DFT results

EV93 predicts that potassium lithium manganese chloride (KLiMnCl₆) (P312, #149) has a magnetization M of 0.33 μ_B/atom.
r2SCAN+rVV10 gives scandium chromium oxide (ScCrO₃) (Pnma, #62) (remark: not the ground state) a magnetization M of 0.60 μ_B/atom.
DFT (r2SCAN) predicts that the (100) surface of Co3Pt4Ni (I4/mmm) (7.5 Å film) has a magnetization M of 1.10 μ_B/atom.
DFT (PBEsol) predicts that the (1 0 0) surface plane of CuAl2-type FeGe₂ (d_slab = 8.7 Å) has a magnetization M of 0.33 μ_B/atom.
PBEsol+SOC predicts that the (1 0 0) surface plane of intermetallic Fe₂Pd₈Ag (C2/m, #12) (d_slab = 6.6 Å) has a magnetization M of 0.84 μ_B/atom.
DFT (r2SCAN) predicts that the (1 0 0) surface plane of copper iron antimonide (CuFeSb) (P4/nmm, #129) (d_slab = 9.6 Å) has a magnetization M of 0.94 μ_B/atom.
optB86b-vdW+U predicts that samarium nitride (SmN) (Fm3̄m, #225) has a magnetization M of 2.50 μ_B/atom. Measurements on it find a net moment of 0.0175 μB/atom (roughly, with spin and orbital parts nearly cancelling).
PBEsol+SOC gives the (1 0 0) surface plane of intermetallic U₂Ir₂Sn (P4/mbm, #127) (d_slab = 3.8 Å) a magnetization M of 0.58 μ_B/atom.
DFT (r2SCAN) predicts that the (100) surface of BaFeRhP2 (I-4m2) (5.8 Å film) has a magnetization M of 0.41 μ_B/atom.
DFT-LDA predicts that the (10-10) surface of Rb2LiCrI6 (P-3m1) (6.8 Å film) has a magnetization M of 0.30 μ_B/atom.
HISS predicts that the (110) surface of EuCrO4 (I41/amd) (7.7 Å film) has a magnetization M of 1.17 μ_B/atom.
hybrid DFT (HSE06) predicts that the (0 1 0) surface plane of nickel vanadium oxide (NiV₂O₆) (Amm2, #38) (d_slab = 5.3 Å) has a magnetization M of 0.22 μ_B/atom.
DFT (PBEsol) gives Be2Pr2GeO7 (P-421m) (remark: not the ground state) a magnetization M of 0.33 μ_B/atom.
DFT (PBEsol) predicts that the (0001) surface plane of intermetallic MnPt₃ (P6₃/mmc, #194) (d_slab = 6.8 Å) has a magnetization M of 1.09 μ_B/atom.
DFT (PBEsol) predicts that the (1 0 0) surface plane of As1 Ce1 O1 Ru1 (P4/nmm, #129) (d_slab = 8.1 Å) has a magnetization M of 0.12 μ_B/atom.
B3PW91 predicts that scandium indium chromium oxide (ScIn₂CrO₆) (R3, #146) has a magnetization M of 0.30 μ_B/atom.
DFT (PBEsol) gives the (110) surface of HfVAu4 (P4/mmm) (9.8 Å film) a magnetization M of 0.27 μ_B/atom.
DFT (PBEsol) gives a film with its surfaces parallel to the (001) planes of Tm (around 8 angstroms thick, outermost thulium swapped out for lanthanum) (remark: doubtful) a magnetization M of 0.52 μ_B/atom.
DFT (PBEsol) gives the (1 1 0) surface plane of vanadium copper oxide (VCu₃O₆) (Cmc2₁, #36) (d_slab = 13.2 Å) (remark: doubtful: two programs disagree under PBEsol) a magnetization M of 0.18 μ_B/atom.
DFT (PBEsol) predicts that the (1 0 0) surface plane of intermetallic MnCo₄Ni₄ (I4/mmm, #139) (d_slab = 11.1 Å) has a magnetization M of 1.35 μ_B/atom.
DFT-LDA gives U2PN2 (P-3m1) a magnetization M of 0.22 μ_B/atom.
DFT (r2SCAN) gives the (101̄0) surface plane of intermetallic RhNi₃ (P6₃/mmc, #194) (d_slab = 8.8 Å) a magnetization M of 0.90 μ_B/atom.
vdW-DF2 gives intermetallic RuCo₃Ni₂Cu₂ (P1̄, #2) a magnetization M of 0.69 μ_B/atom.
DFT (PBEsol) predicts that the (1 1 1) surface plane of intermetallic Rh₃Ni (Pm3̄m, #221) (d_slab = 4.3 Å) has a magnetization M of 0.44 μ_B/atom.
r2SCAN+rVV10 gives vanadium selenide (VSe₂) (P6̄m2, #187) a magnetization M of 0.33 μ_B/atom.
DFT-LDA predicts that a film with its surfaces parallel to the (010) planes of intermetallic Co₂Pt₂NiAl (thickness t ≈ 7 Å (ordered-cell indices), Cu substitution at the outermost Al sites) has a magnetization M of 0.72 μ_B/atom.
DFT (PBEsol) predicts that Fe2PtPdGaSi (P4mm) has a magnetization M of 0.73 μ_B/atom.
BEEF-vdW gives molybdenum indium oxide (MoInO₄) (I4₁md, #109) a magnetization M of 0.17 μ_B/atom.
MS-PBEl predicts that manganese chromium cobalt germanide (Mn₃Cr₅Co₄Ge₄) (P4̄3m, #215) (remark: doubtful) has a magnetization M of 0.44 μ_B/atom.
HISS gives magnesium manganese gallium nitride (Mg₂MnGaN₄) (Pmn2₁, #31) a magnetization M of 0.25 μ_B/atom.
DFT (PBEsol) gives cerium gallium oxide (CeGaO₃) (Pnma, #62) a magnetization M of 0.20 μ_B/atom.
DFT (r2SCAN) predicts that Ba2 O2 Ru1 Se2 (C2/m, #12) has a magnetization M of 0.29 μ_B/atom.